Simulation summary

According to PBE, ZrSiO4 (P-3m1) (remark: doubtful) has an atomic volume of 23.0 Å³ per atom. As measured, ZrSiO4 (I41/amd) has a volume of 10.93 Å³/atom (diffraction).